Simulation summary

| Crystal | Space group | Case | Functional | Result | experiment |
|---|---|---|---|---|---|
| trigonal RuNi | P3̄m1 | - | GGA-PBEsol | a 2.634 angstrom; lattice parameter c 8.046 angstrom; mass per unit volume 10.97 g/cm3; mean distance to the closest neighbouring atom 2.492 angstrom | - |
| LiBO2 | I-42d | -0.75% biaxial strain in the (001) plane | GGA-PBEsol | a 4.156 angstrom; lattice parameter c 6.594 angstrom; mass per unit volume 2.901 g/cm3; mean distance to the closest neighbouring atom 1.598 angstrom; shortest bond length from O to its first coordination sphere 1.484 angstrom; longest O–neighbour distance in the first coordination sphere 1.484 angstrom | unstrained LiBO2 (I-42d): a = 4.196, c = 6.511 Å (X-ray diffraction); unstrained LiBO2 (phase not stated): density 2.18 g/cm³ (298 K, monoclinic) |
| tetragonal NiSi₃P₄ | I4̄2m | -4.5% biaxial strain in the (001) plane | GGA-PBEsol | a 4.930 angstrom; lattice parameter c 10.81 angstrom; mass per unit volume 3.373 g/cm3; mean distance to the closest neighbouring atom 2.162 angstrom; shortest bond length from Si to its first coordination sphere 2.226 angstrom; longest Si–neighbour distance in the first coordination sphere 2.242 angstrom | unstrained NiSi3P4 (I-42m): a = 5.16, c = 10.35 Å |
| bcc V | - | - | GGA-PBEsol | a 2.959 angstrom; mass per unit volume 6.528 g/cm3; mean distance to the closest neighbouring atom 2.563 angstrom; shortest bond length from V to its first coordination sphere 2.563 angstrom; longest V–neighbour distance in the first coordination sphere 2.563 angstrom | a = 3.03 Å (bcc), density 6100 kg/m³ (at STP) |
| tetragonal NbAl | I4₁/amd | - | GGA-PBEsol | a 3.909 angstrom; lattice parameter c 8.641 angstrom; mass per unit volume 6.030 g/cm3; mean distance to the closest neighbouring atom 2.764 angstrom | - |
| cubic LaZn | Pm3̄m | - | GGA-PBEsol | a 3.689 angstrom; mass per unit volume 6.755 g/cm3; mean distance to the closest neighbouring atom 3.195 angstrom; shortest bond length from Zn to its first coordination sphere 3.195 angstrom; longest Zn–neighbour distance in the first coordination sphere 3.195 angstrom | a = 3.76 Å (B2) |
| BeZnSeTe | P3m1 | -0.5% biaxial strain in the (0001) plane | GGA-PBEsol | a 3.940 angstrom; lattice parameter c 6.535 angstrom; mass per unit volume 5.309 g/cm3; mean distance to the closest neighbouring atom 2.325 angstrom; shortest bond length from Be to its first coordination sphere 2.220 angstrom; longest Be–neighbour distance in the first coordination sphere 2.424 angstrom | - |
| delafossite CuGaO2 | R-3m | -1% biaxial strain in the (0001) plane | GGA-PBEsol | a 2.944 angstrom; lattice parameter c 17.22 angstrom; mass per unit volume 6.370 g/cm3; mean distance to the closest neighbouring atom 1.881 angstrom; shortest bond length from O to its first coordination sphere 1.846 angstrom; longest O–neighbour distance in the first coordination sphere 1.984 angstrom | unstrained CuGaO2 (R-3m): density 6.034 g/cm³ (X-ray); unstrained CuGaO2 (delafossite, R-3m): a = 2.977, c = 17.171 Å |
| tetragonal B₂NAs | P4̄m2 | - | r²SCAN | a 2.990 angstrom; lattice parameter c 4.280 angstrom; mass per unit volume 4.795 g/cm3; mean distance to the closest neighbouring atom 1.783 angstrom; shortest bond length from N to its first coordination sphere 1.719 angstrom; longest N–neighbour distance in the first coordination sphere 1.719 angstrom | - |
| rocksalt MgS | - | at 10 GPa | GGA-PBEsol | a 5.004 angstrom; mass per unit volume 2.987 g/cm3; mean distance to the closest neighbouring atom 2.502 angstrom; shortest bond length from Mg to its first coordination sphere 2.502 angstrom; longest Mg–neighbour distance in the first coordination sphere 2.502 angstrom; relative volume variation -9.753 % | MgS (Fm-3m) at ambient pressure: a = 5.2 Å (298 K, X-ray powder diffraction), density 2.68 g/cm³ (pycnometry) |
| ilmenite CdTiO₃ | - | - | GGA-PBEsol | a 5.242 angstrom; lattice parameter c 14.85 angstrom; mass per unit volume 5.873 g/cm3; mean distance to the closest neighbouring atom 1.950 angstrom; avg. distance from Ti to its 6 NNs 1.980 angstrom | a = 5.248, c = 14.906 Å (ilmenite, low-temperature form), density 5.8 g/cm³ (ilmenite) |
| 1T-LiTiS₂ | - | - | GGA-PBEsol | a 3.383 angstrom; lattice parameter c 6.156 angstrom; mass per unit volume 3.237 g/cm3; mean distance to the closest neighbouring atom 2.465 angstrom | a = 3.459, c = 6.188 Å (hexagonal layered, powder) |